First-principles data

At the r2SCAN-L level, CdCsCl3 in No. 194 shows an atomic volume of 29.9 Å3/atom. Experiment gives CdCsCl3 (Pm-3m) a volume of 28.12 Å³/atom (diffraction).
At the r2SCAN level, Ga4Mo2Ti3Hf3 in No. 12 shows an electronic density of states near the Fermi level (within about 0.4 eV) of 0.445 states/eV per atom, a highest Γ-point phonon frequency of the simulation cell of 287.8 1/cm and a mixing enthalpy with respect to Cmmm Ti3MoGa2 and Cmmm Hf3MoGa2 of 30.12 meV atom⁻¹.
At the r2SCAN level, CuNa2As in No. 63 (+2% uniaxial deformation along [001]) shows a computed lowest direct band-gap energy E_dir of 0.917 eV.
According to PBEsol, InSc3Ag2 in P4/mmm has an atomic volume of 20.1 Å3/atom.